DFT results

BeTe (space group F-43m) | DFT-PBE | bulk modulus 57 GPa [experiment: bulk modulus 66.8 GPa (zinc blende (B3), powder, 300 K)]